tetragonal zircon BiO₄V [I4₁/amd, no. 141] by HISS (remark: without LO-TO splitting) → highest zone-center phonon 937 cm-1 [expt.: highest zone-centre phonon = 858 cm⁻¹ (Raman)]
hexagonal S₂Zr [P6₃mc, no. 186], in the unit cell of VS₂ by r2SCAN+rVV10 (remark: without LO-TO splitting) → highest zone-center phonon 420 cm-1 [expt.: unstrained S2Zr (1T trigonal (phase I), P-3m1): highest zone-centre phonon = 332.7 cm⁻¹ (powder, Raman scattering)]
CoSb2-type IrN₂, (010) in-plane biaxial strain of +2.4%, no out-of-plane cell relaxation by r2SCAN meta-GGA (remark: without LO-TO splitting) → highest zone-center phonon 818 cm-1
monoclinic NbSe₄Y [C2/c, no. 15], +2% equibiaxial strain in (010) by PET-MAD-S 1.6 (machine-learned potential) (remark: without LO-TO splitting) → highest zone-center phonon 283 cm-1
monoclinic AlO₄Ta [C2/m, no. 12] by DFT (PBEsol) (remark: without LO-TO splitting) → highest zone-center phonon 938 cm-1
orthorhombic Mo₅Zr [Cmmm, no. 65] by DFT (PBEsol) (remark: without LO-TO splitting) → highest zone-center phonon 262 cm-1
orthorhombic Al₂Bi₃Ga [Imm2, no. 44] by DFT (PBEsol) (remark: without LO-TO splitting) → highest zone-center phonon 279 cm-1
trigonal Cl₆Ge₂Ni [P3̄, no. 147] by rVV10 (remark: without LO-TO splitting) → highest zone-center phonon 266 cm-1
tetragonal BMg₃N₃ [P4/mmm, no. 123] by DFT (PBEsol) (remark: without LO-TO splitting) → highest zone-center phonon 1744 cm-1
orthorhombic AgLaPd₂Pt₂ [Imm2, no. 44], in the unit cell of SrPd₂Pt₂Ag by DFT (PBEsol) (remark: without LO-TO splitting) → highest zone-center phonon 264 cm-1
monoclinic Hg₃S₂Se [C2/c, no. 15] by r2SCAN meta-GGA (remark: without LO-TO splitting) → highest zone-center phonon 350 cm-1
rhombohedral AgGaTe₂ [R3m, no. 160] by PET-OMat-S (machine-learned potential) (remark: without LO-TO splitting) → highest zone-center phonon 201 cm-1
tetragonal CuGdOSe [P4/nmm, no. 129], +2.25% axial strain along [100] at fixed cross-section by MACE-MPA-0 (machine-learned potential) (remark: without LO-TO splitting) → highest zone-center phonon 461 cm-1
orthorhombic In₂RhY [Cmcm, no. 63], +0.8% equibiaxial strain in (100) by CHGNet 0.3.0 (machine-learned potential) (remark: without LO-TO splitting) → highest zone-center phonon 125 cm-1
orthorhombic InMg₂Rh₃ [Cmmm, no. 65] by HSE06 hybrid DFT (remark: without LO-TO splitting) → highest zone-center phonon 309 cm-1
tetragonal CdCu₂I₄ [I4̄2m, no. 121] by PET-MAD-S 1.6 (machine-learned potential) (remark: without LO-TO splitting) → highest zone-center phonon 148 cm-1
orthorhombic Ca₄OS₃ [Pmn2₁, no. 31], +3.6% [100]/[010] shear strain by PET-MAD-S 1.6 (machine-learned potential) (remark: without LO-TO splitting) → highest zone-center phonon 375 cm-1
monoclinic MgO₃Sn [P2₁/m, no. 11], +3% equibiaxial strain in (001) by HSE06+D3(BJ) (remark: without LO-TO splitting) → highest zone-center phonon 767 cm-1
CdPtF6 [R-3] by r2SCAN meta-GGA (remark: without LO-TO splitting) → highest zone-center phonon 613 cm-1
trigonal CdHgMn₂Te₄ [P3m1, no. 156] by r2SCAN meta-GGA (remark: not the ground state; without LO-TO splitting) → highest zone-center phonon 190 cm-1
tetragonal Ir₃TaTi₄ [I4/mmm, no. 139] by DFT (PBEsol) (remark: without LO-TO splitting) → highest zone-center phonon 328 cm-1
tetragonal GdNbO₄ [I4₁/amd, no. 141] by HSE06 hybrid DFT (remark: without LO-TO splitting) → highest zone-center phonon 916 cm-1
orthorhombic Nb₂Ti₆VZn₃ [Cmmm, no. 65], -2.4% equibiaxial strain in (001) by PET-OMat-S (machine-learned potential) (remark: without LO-TO splitting) → highest zone-center phonon 262 cm-1
tetragonal Sc₂Si₂Zn [P4/mbm, no. 127] by MACE-MPA-0 (machine-learned potential) (remark: without LO-TO splitting) → highest zone-center phonon 384 cm-1